Calculated properties

* AgMg(110) surface (Pm-3m, cubic), film thickness 9.1 Å: revPBE calculated E_gap 0.00 eV [lab value: bulk AgMg (Pm-3m): band gap = 0 eV (metallic, no gap)]
* ordered Hg0.25Zn0.75S(010) surface (Cm, monoclinic), film thickness 3.9 Å: PBEsol+D3(BJ) calculated E_gap 2.94 eV
* AlGaBAs3(11-20) surface (P3m1, trigonal), film thickness 9.6 Å: SCAN calculated E_gap 0.85 eV
* TiMgO3, (0001)-oriented slab, thickness ≈ 9 Å: HSE06 calculated E_gap 3.62 eV
* 1T-NiTe2(10-10) surface, film thickness 16.6 Å: r²SCAN+rVV10 calculated E_gap 0.00 eV [lab value: bulk NiTe2 (P-3m1): band gap = 0 eV (a metal, no gap)]
* MoSSe (Cm, monoclinic): rev-vdW-DF2 calculated E_gap 0.82 eV [lab value: MoSSe (P3m1): band gap = 1.96 eV (film, 1 layer, 13 K, scanning tunnelling spectroscopy)]
* zinc-blende GaP(110) surface (F-43m, cubic), film thickness 9.7 Å: PBE0@PBE calculated E_gap 2.33 eV [lab value: bulk GaP (F-43m): band gap = 2.26 eV (approximate)]
* C54-TiSi2(001) surface, film thickness 6.4 Å: PBEsol calculated E_gap 0.00 eV [lab value: bulk TiSi2 (face-centred orthorhombic, Fddd): band gap = 0 eV (a metal, no gap)]
* MoVN2(11-20) surface (P-6m2, hexagonal), film thickness 4.2 Å: PBEsol calculated E_gap 0.00 eV
* SnSrP(100) surface (P4/nmm, tetragonal), film thickness 4.3 Å: revPBE calculated E_gap 0.00 eV [lab value: bulk SnSrP (P4/nmm): band gap = 0 eV (a metal, no gap)]
* zinc-blende GaAs(110) surface (F-43m, cubic), film thickness 4.0 Å: HSE06 calculated E_gap 2.26 eV [lab value: bulk GaAs (F-43m): band gap = 1.4 eV (300 K)]
* LiGaO2 (Pna21): HSE06@PBE calculated E_gap 5.01 eV [lab value: band gap = 5.2 eV]
* HfCu (Pm-3m), (110) surface, 6.8 Å film: PBEsol calculated E_gap 0.00 eV
* AlGa2P3, (010)-oriented slab, approx. thickness: 12 Å, orientation: {110} (parent cubic basis): HSE06@PBE calculated E_gap 1.87 eV
* Mg2Zn (C2/m), (001) surface, 14.2 Å film: PBEsol calculated E_gap 0.00 eV
* Ga5InAs6 (Cm, monoclinic): PBE calculated E_gap 0.00 eV
* beta-NaFeO2-type MgSiN2(100) surface, film thickness 5.3 Å: HSE06@PBE calculated E_gap 3.49 eV [lab value: bulk MgSiN2 (Pna21): band gap = 5.6 eV (X-ray emission and absorption)]
* brucite (MgH2O2), 2D sheet, 2 ML: PBE+rVV10L calculated E_gap 3.31 eV
* ordered Ta0.5Nb0.5Al3 (C2/m, monoclinic): rev-vdW-DF2 calculated E_gap 0.00 eV
* ordered Al0.75Ga0.25As (P-43m, cubic): HSEsol calculated E_gap 1.73 eV [lab value: Al0.75Ga0.25As (alloy, F-43m): band gap = 2.0 eV (300 K, indirect, Schottky barrier photoresponse)]
* HfTi2 (C2/m), (110) surface, 8.6 Å film: LDA calculated E_gap 0.00 eV
* ordered EuHg0.5Cd0.5 (I4/mmm, tetragonal): PBE calculated E_gap 0.00 eV
* fcc In(311) surface, film thickness 10.1 Å: PBE calculated E_gap 0.00 eV [lab value: bulk In (phase not stated): band gap = 0 eV (a metal, no gap)]
* zinc-blende BP (F-43m), (110) surface, 6.4 Å film: LAK calculated E_gap 1.09 eV [lab value: bulk BP (adamantine, F-43m): band gap = 2.0 eV (300 K)]
* W3Nb (Cmmm, orthorhombic): revPBE calculated E_gap 0.00 eV
* 2H-NbS2, 2D sheet, 4 ML: LDA (VWN) calculated E_gap 0.00 eV [lab value: bulk NbS2 (P63/mmc): band gap = 0 eV (a metal, no gap)]
* RbBSe3(001) surface (P21/c, monoclinic), film thickness 8.9 Å: PBE calculated E_gap 1.71 eV
* Ge3C(10-10) surface (P63mc, hexagonal), film thickness 9.3 Å: PBEsol calculated E_gap 0.00 eV
* 3R-MoS2, 2D sheet, layer count 1: LDA calculated E_gap 1.79 eV
* ScAlN2 (Pmm2): PBEsol calculated E_gap 0.72 eV
* ordered Ge0.75Si0.25(10-10) surface (P63mc, hexagonal), film thickness: 10.3 Å, termination: H: PBEsol calculated E_gap 0.70 eV
* Ag3Ni, (111)-oriented slab, approx. thickness 9 Å, Pt instead of the outermost Ag: r2SCAN calculated E_gap 0.00 eV